compound; space group; system; method; remark; result; expt.
ScNbB2; Pmn21; (100) surface, 9.5 Å film; PBE; -; density of states within about 0.2 eV of the Fermi level 0.584 states/eV per atom; -
cubic palladium; Fm-3m, no. 225; Pd_{i}⁰ defect, 27-atom cell; PBE; doubtful; density of states within about 0.4 eV of the Fermi level 1.548 states/eV per atom; -
brookite (titanium dioxide); -; (0 1 0) facet, 13.8 Å film; PBEsol; -; "mean distance to the nearest neighbour 1.865 Å; distance between the film's outermost nuclei 13.38 Å; shortest distance between two atoms 1.784 Å"; -
Al3P2As; Imm2; (010) surface, 11.7 Å film; PW91; -; electron affinity 4.47 eV; -
tetragonal La2Ni2In(1 0 0) surface; P4/mbm, no. 127; 3.8 Å film; r²SCAN; -; "mean distance to the nearest neighbour 2.519 Å; distance between the film's outermost nuclei 3.023 Å; shortest distance between two atoms 2.445 Å"; -
hcp cadmium; -; -; SCAN; -; density of states within about 0.2 eV of the Fermi level 0.233 states/eV per atom; -
monoclinic Pb2SeSO6; Pm, no. 6; -; optB88-vdW; -; electron effective mass 0.52 electron masses; -
monoclinic Co2PtNi3Si6; Pm, no. 6; -; PBEsol; -; density of states within about 0.4 eV of the Fermi level 0.287 states/eV per atom; -
HfSnO4; P21212; -; PBEsol; -; "mean electronic relative permittivity 4.684; long-wavelength refractive index (mean over directions) 2.164"; -
gallium telluride; -; Bi_{Te} defect in a sheet, 1 in 18; PBEsol; doubtful; "net spin moment of the cell 0.500 μB; largest spin moment on one atom 0.051 μB"; -
MgAgAs-type ScAuSn(1 1 0) surface; -; 4.5 Å film; PBEsol; -; "mean distance to the nearest neighbour 2.687 Å; distance between the film's outermost nuclei 2.504 Å; shortest distance between two atoms 2.613 Å"; -
cubic KLiTaNbO6; F-43m, no. 216; -; PBEsol; doubtful; hole mass (harmonic mean over directions) 1.530 m_e; -
tetragonal germanium difluoride; P4_12_12, no. 92; -; PBE; -; "mean electronic relative permittivity 2.776; long-wavelength refractive index (mean over directions) 1.666; birefringence (extraordinary less ordinary index) 0.012"; -
WRuO4; -; (010) film, about 14 Å thick ({110} on the underlying tetragonal axes), with S for the outermost O; r2SCAN+SOC; -; density of states within about 0.2 eV of the Fermi level 0.457 states/eV per atom; -
monoclinic Hg4S2SeTe; Cm, no. 8; -; PBEsol; -; volume 28.6 Å³ per atom; -
orthorhombic antimony selenide; -; -; PBEsol+D3(BJ); -; computed band gap 0.76 eV; band gap = 1.2 eV (300 K)
1T-hafnium diselenide; P-3m1, no. 164; nanosheet, 3 layers; HSE06@PBE; -; computed band gap 1.16 eV; bulk HfSe2 (P-3m1): band gap = 1.1 eV
rhombohedral Pb2SeTe; R-3m, no. 166; P_{Se} defect, 1 in 7; PBE; -; "lattice constant a 4.493 Å; lattice constant c 22.14 Å; mean distance from the doped site to its 6 nearest neighbours 2.960 Å; change in volume per atom -1.690 %"; -
hexagonal Ni2SbTe2(11-20) surface; P6_3/mmc, no. 194; 5.8 Å film; PBE; -; surface energy 0.75 J/m²; -
monoclinic SnPbSi3Ge5; Cm, no. 8; -; PET-OMat-S (machine-learned potential); -; bulk modulus 55 GPa; -
alpha-thallium(11-20) surface; -; 5.2 Å film; PBE; doubtful: it includes the strain energy of another functional's geometry; surface energy 0.26 J/m²; Tl (phase not stated): mean surface energy = 0.562 J/m² (545 K, in vacuum or argon)
Ir3Ge7-type molybdenum antimonide; -; -; LDA; doubtful; density of states within about 0.4 eV of the Fermi level 0.708 states/eV per atom; -
theta-TaN; P-6m2; (11-20) surface, 4.4 Å film; PBE; -; work function 4.17 eV; TaN (phase not stated): work function = 4.3 eV (film, approximate, gate metal)
In3AsSb2; Imm2; (010) surface, 13.5 Å film; PBE; -; surface energy 0.35 J/m²; -
trigonal In4Al2P3Sb3; P3m1, no. 156; Va_{Sb}⁰ defect (next to 3 Al and 1 In), 36-atom cell; WC; doubtful: the moment doesn't fit the electron count, so bands are partly filled on this k-mesh; "net spin moment of the cell 0.546 μB; largest spin moment on one atom 0.029 μB"; -
γ-GaSe; R3m; neutral Ga vacancy (site 2 of 2), 28-atom cell; PBE+D3(BJ); -; "mean outward shift of the defect site's first shell of neighbours -0.351 Å; largest shift of a host atom 1.224 Å"; -
B2 LaHg(1 1 0) surface; -; 8.3 Å film; PBEsol; -; density of states within about 0.2 eV of the Fermi level 1.075 states/eV per atom; -
rhombohedral InAlO3(11-20) surface; R3c, no. 161; 10.3 Å film; HSE06; -; computed smallest direct gap 3.389 eV; -
HfSiO4; Cmmm; Sb substituting for Si, 1 in 4; PBE; doubtful: it includes the strain energy of another functional's geometry; substitution energy 3.52 eV; -
WTiTe2Se2; -; nanosheet; MACE-MPA-0 (machine-learned potential); -; energy of mixing from WTiTe4 and WTiSe4 as such sheets -4.916 meV/atom; -
ZrO2; Pnma; N substituting for O (3-fold site), 6.25% N; PBEsol; -; "lattice constant a 7.656 Å; lattice constant b 3.433 Å; lattice constant c 5.417 Å; mean distance from the doped site to its 3 nearest neighbours 2.143 Å; change in volume per atom 0.605 %"; -
rock salt zinc oxide(0 0 1) surface; -; 8.5 Å film; PBE; -; ionization energy 5.12 eV; ZnO (P63mc): ionisation energy = 7.82 eV (photothreshold)